DFT results

PET-OMat-S+D3(BJ) (machine-learned potential) run on 6H-silicon carbide finished: formation energy = -0.31 eV atom⁻¹ [experimental value: formation enthalpy -65.2 kJ/mol (6H, 298 K)]
PET-OMat-S (machine-learned potential) run on SnBi2Se4 in I-4m2 finished: formation energy = -0.30 eV atom⁻¹
r2SCAN run on indium antimonide in No. 123, input structure: Cmmm, No. 65 finished: formation energy = 0.15 eV atom⁻¹ [experimental value: InSb (zincblende, F-43m): formation enthalpy -30.5 kJ/mol (300 K)]
PBE run on platinum silicide in No. 194 finished: formation energy = -0.58 eV atom⁻¹ [experimental value: PtSi (Pnma): formation enthalpy -120 kJ/mol, or -0.62 eV/atom (298.15 K)]
PBE run on Li2S in Pn-3m (remark: doubtful: it includes the strain energy of another functional's geometry) finished: formation energy = -1.02 eV atom⁻¹ [experimental value: Li2S (Fm-3m): formation enthalpy -446.6 kJ/mol (298 K)]
LDA run on PtOS in P3m1 finished: formation energy = -0.62 eV atom⁻¹
PBE run on Tb2PrNi3 in Pnma finished: formation energy = -0.39 eV atom⁻¹
WC run on Ru2CoNiAl4 in R-3m (remark: doubtful: it includes the strain energy of another functional's geometry) finished: formation energy = -0.67 eV atom⁻¹
vdW-DF run on SnOS in No. 156 finished: formation energy = -0.82 eV atom⁻¹
PBEsol run on orthorhombic InS in Pnnm, started as Pnnm finished: formation energy = -0.55 eV atom⁻¹ [experimental value: formation enthalpy -133.9 kJ/mol (298 K)]
PBE+U run on Be2DyGd in Pbcm finished: formation energy = 0.15 eV atom⁻¹
LDA run on Pb4SSeTe2 in No. 5 finished: formation energy = -0.43 eV atom⁻¹
PBEsol run on intermetallic MgY2NiCd in No. 65 finished: formation energy = -0.35 eV atom⁻¹
PBE run on scandium titanium carbide (ScTi3C4) in No. 65 (remark: doubtful: it includes the strain energy of another functional's geometry) finished: formation energy = -0.74 eV atom⁻¹
rev-vdW-DF2 run on PbSiAs2 in No. 160 finished: formation energy = 0.13 eV atom⁻¹
r2SCAN run on copper titanium oxide (CuTiO2) in No. 160 finished: formation energy = -1.89 eV atom⁻¹
LDA run on ruthenium cobalt platinum silicide (RuCo2PtSi8) in No. 47 (remark: doubtful: it includes the strain energy of another functional's geometry) finished: formation energy = -0.51 eV atom⁻¹
PBEsol run on ZrSnSe4, sheet finished: formation energy = -0.77 eV atom⁻¹
PBE run on LiY3Pd2Mg2 in R-3m finished: formation energy = -0.30 eV atom⁻¹
r2SCAN run on ZnHgSTe in No. 25 finished: formation energy = -0.42 eV atom⁻¹
PET-OMat-S (machine-learned potential) run on Nb2Sn2S5Se3 in No. 8 (remark: doubtful: it includes the strain energy of another functional's geometry) finished: formation energy = -0.58 eV atom⁻¹
PBE run on intermetallic TaRuRhCo in No. 47 finished: formation energy = -0.32 eV atom⁻¹
MACE-MPA-0 (machine-learned potential) run on rubidium magnesium yttrium arsenide (RbMg4YAs4) in No. 10 finished: formation energy = -0.75 eV atom⁻¹
PBEsol run on SbY3O6 in No. 146 finished: formation energy = -3.03 eV atom⁻¹